Simulation summary

HfVO4 [Pmc21] by LDA -> DOS within ~0.4 eV of EF 0.298 states/eV per atom, near-EF spin polarization 46.37 %, maximum local spin moment 0.797 Bohr magnetons
O8Ta3W [Immm], at 20 GPa by r²SCAN -> DOS within ~0.4 eV of EF 0.374 states/eV per atom
Hf3S6Se4Ta2 [P3m1], -1.2% biaxial strain in the (0001) plane by r²SCAN -> DOS within ~0.4 eV of EF 0.266 states/eV per atom
HfN6Ti2V3 [C2/m], +1% uniaxial strain along [001] by r²SCAN -> DOS within ~0.4 eV of EF 0.548 states/eV per atom, strain energy per atom 1.304 meV/atom, uniaxial stress σ (positive in tension) 4.525 GPa
Al7MoPt3W [P312], -3% biaxial strain in the (11-20) plane by r²SCAN -> DOS within ~0.4 eV of EF 0.383 states/eV per atom, strain energy per atom 25.82 meV/atom, mean in-plane stress σ∥ (positive = tensile) -9.353 GPa
CuFe2O6Sr3 [P4/mmm], +2.25% uniaxial strain along [100] by GGA-PBE -> DOS within ~0.4 eV of EF 0.382 states/eV per atom, near-EF spin polarization -60.17 %, maximum local spin moment 3.038 Bohr magnetons, strain energy per atom 3.685 meV/atom, uniaxial stress σ (positive in tension) 3.752 GPa
C5Mo2TaW2 [P3m1] by r²SCAN+SOC -> DOS within ~0.4 eV of EF 0.273 states/eV per atom
NbO4V [P-42_1m], -2.4% biaxial strain in the (110) plane by GGA-PBEsol -> DOS within ~0.4 eV of EF 0.372 states/eV per atom, near-EF spin polarization 58.15 %, maximum local spin moment 1.555 Bohr magnetons, strain energy per atom 24.64 meV/atom, mean in-plane stress σ∥ (positive = tensile) -15.60 GPa
Co9NbTa2 [P-3m1], +2% biaxial strain in the (10-10) plane by optB88-vdW -> DOS within ~0.4 eV of EF 1.054 states/eV per atom
Al4CoLa [Pmma], -0.8% uniaxial strain along [001] by GGA-PBEsol -> DOS within ~0.4 eV of EF 0.302 states/eV per atom, strain energy per atom 0.522 meV/atom, uniaxial stress σ (positive in tension) -1.190 GPa
Zr4Al2CN [P312] by WC -> DOS within ~0.4 eV of EF 0.362 states/eV per atom
CaPt2Al9 [P6/mmm], -2% biaxial strain in the (0001) plane by GGA-PBEsol -> DOS within ~0.4 eV of EF 0.289 states/eV per atom
Hf3N7Ti4 [Immm] by LDA -> DOS within ~0.4 eV of EF 0.388 states/eV per atom
Ta5VC6 [P-3m1], +3% uniaxial strain along [11-20] by vdW-DF-cx -> DOS within ~0.4 eV of EF 0.374 states/eV per atom
In5GaBi6 [P-4m2], +1.5% biaxial strain in the (100) plane by GGA-PBEsol (remark: doubtful) -> DOS within ~0.4 eV of EF 0.271 states/eV per atom, strain energy per atom 1.974 meV/atom
Fe4MgNiO8 [R3m] by WC -> DOS within ~0.4 eV of EF 0.411 states/eV per atom, near-EF spin polarization -14.77 %, maximum local spin moment 3.824 Bohr magnetons
lautite (AsCuS) [Pnma], +2% biaxial strain in the (001) plane by revTPSS -> DOS within ~0.4 eV of EF 0.112 states/eV per atom
HfTi5O6 [P-6] by GGA-PBEsol -> DOS within ~0.4 eV of EF 0.175 states/eV per atom
AuCu3Sn4 [P-6m2] by GGA-PBE -> DOS within ~0.4 eV of EF 0.337 states/eV per atom
γ-Fe2O4Si [Fd-3m] by LDA -> DOS within ~0.4 eV of EF 0.435 states/eV per atom, near-EF spin polarization -98.04 %, maximum local spin moment 3.543 Bohr magnetons [measured: Fe2O4Si (Pnma): ordered moment = 4 μB (for Fe, 4.2 K, Fe II site)]
AlGa5N4P2 [P3m1], -4.5% biaxial strain in the (0001) plane, other dimensions held by PBE+D4 -> DOS within ~0.4 eV of EF 0.097 states/eV per atom
Al4NbTa [P2] by revPBE -> DOS within ~0.4 eV of EF 0.589 states/eV per atom
N4NbTa3 [Cm] by LDA -> DOS within ~0.4 eV of EF 0.176 states/eV per atom
V4S7Se [R3m] by GGA-PBE -> DOS within ~0.4 eV of EF 0.636 states/eV per atom, maximum local spin moment 0.837 Bohr magnetons
CaZn2 [Imma] by SCAN -> DOS within ~0.4 eV of EF 0.483 states/eV per atom
CCr4N7Ti4 [Amm2] by BLYP -> DOS within ~0.4 eV of EF 0.411 states/eV per atom, near-EF spin polarization 4.02 %
Zr6AlSiC4 [P-6m2] by r²SCAN -> DOS within ~0.4 eV of EF 0.263 states/eV per atom
Ag11CuSn4 [Amm2], +0.8% biaxial strain in the (001) plane by GGA-PBE -> DOS within ~0.4 eV of EF 0.275 states/eV per atom, strain energy per atom 0.444 meV/atom, mean in-plane stress σ∥ (positive = tensile) 0.540 GPa
spinel Cr4CuFeS8 by GGA-PBEsol -> DOS within ~0.4 eV of EF 0.347 states/eV per atom, near-EF spin polarization 72.57 %, maximum local spin moment 2.912 Bohr magnetons [measured: ordered moment = 3.06 μB (powder, for Fe, neutron diffraction)]
CCr2N [R-3m], spins alternating (0001) planes by GGA-PBE (remark: doubtful) -> DOS within ~0.4 eV of EF 0.807 states/eV per atom
ReSTe [Pm] by rev-vdW-DF2 -> DOS within ~0.4 eV of EF 0.344 states/eV per atom
TiPt4Te6Se4 [P3m1], -1.2% biaxial strain in the (0001) plane by GGA-PBEsol -> DOS within ~0.4 eV of EF 0.384 states/eV per atom